Computed values

Formula; Symmetry; Case; Functional; Result; experimental value
Nb8CN7; C2/m; -; r2SCAN; E_form -1.27 eV per atom; -
4H-SiC; P63mc; under an applied pressure of 6 GPa; r2SCAN; mean atomic volume 10.1 Å^3/atom; SiC (R3m) at ambient pressure: volume = 10.36 Å³/atom (diffraction)
NaCl-type NaI; -; (111) in-plane biaxial strain of +0.5%; PBE; mean atomic volume 35.6 Å^3/atom; unstrained NaI (Fm-3m): volume = 33.90 Å³/atom (diffraction)
TiSnS4; P-3m1; (0001) in-plane biaxial strain of +1.6%; LDA; lowest optical phonon frequency at Γ (imaginary shown as negative) 36.23 1/cm; -
In6P3As2Sb; P3m1; (0001) in-plane biaxial strain of -1%; PW91; mean atomic volume 29.1 Å^3/atom; -
CaI2; -; sheet; vdW-DF-cx; average in-plane Young's modulus Y2D 19.52 N/m; -
AgAu2Sn; F-43m; -; PBEsol; "electronic DOS in a window of about ±0.2 eV centered on the Fermi energy 0.265 states/eV per atom; average Fermi velocity 9.357 10⁵ m/s"; -
MgZnO2; P4/mmm; (100) in-plane biaxial strain of -2.25%; LDA; "lowest optical phonon frequency at Γ (imaginary shown as negative) 183.2 1/cm; relative permittivity εr (electronic contribution, averaged over directions) 4.142"; -